{"compound": "Sr4Ni11O25", "space_group": "P-1", "method": "r2SCAN+rVV10", "density [g cm⁻³]": 5.08, "energy relative to the most stable decomposition products [meV atom⁻¹]": 49, "atomization energy per atom [eV/atom]": 4.78, "DOS(E_F) [per eV per atom]": 0.18}
{"compound": "Hg2GeTe4", "space_group": "I-42m", "method": "HSE06", "calculated smallest direct band-gap energy E_g,dir [eV]": 1.15, "experiment": "Hg2GeTe4 (I-4): band gap = 0.4 eV (polycrystal, Goldsmid-Sharp estimate from the measured Seebeck maximum)"}
{"compound": "rhombohedral Fe2 Na8 O7", "space_group": "R-3", "method": "r2SCAN", "calculated band gap E_g [eV]": 1.7}
{"compound": "cubic double perovskite Ba2YIrO6", "method": "r2SCAN", "average volume per atom [A^3/atom]": 15}
{"compound": "rhombohedral Cd3 Cs1 Te5 Y1", "space_group": "R3m", "method": "HSE06", "calculated band gap E_g [eV]": 1.9}
{"compound": "orthorhombic Au1 Li1 S1", "space_group": "Fddd", "method": "PBE", "calculated band gap E_g [eV]": 1.6}
{"compound": "monoclinic Ca1 Dy1 O6 V2", "space_group": "P2_1", "method": "r2SCAN+U", "E_form [eV/atom]": -3.1}
{"compound": "rhombohedral Al(NO3)(SeO3)·6H2O", "space_group": "R3", "method": "r2SCAN+rVV10", "net magnetic moment μ [μ_B/atom]": 0.0}
{"compound": "tetragonal Cs3 P7", "space_group": "P4_1", "method": "r2SCAN, quasi-harmonic to first order", "r²SCAN orientation-averaged coefficient of linear thermal expansion at 300 K [10⁻⁶/K]": 30.2, "average Grüneisen parameter at 300 K (r2SCAN)": 0.99, "(∂P/∂T)_V at 300 K (r2SCAN) [MPa/K]": 1.03}
{"compound": "orthorhombic As2 Cs2 Pt1", "space_group": "Cmcm", "method": "B3LYP", "net magnetic moment μ [μ_B/atom]": 0.0}
{"compound": "BaOs4P12", "space_group": "Im-3", "method": "PBE", "net magnetic moment μ [μ_B/atom]": 0.0}
{"compound": "Na2LiGdBr6", "space_group": "R3", "method": "r2SCAN+rVV10", "calculated smallest direct band-gap energy E_g,dir [eV]": 3.55}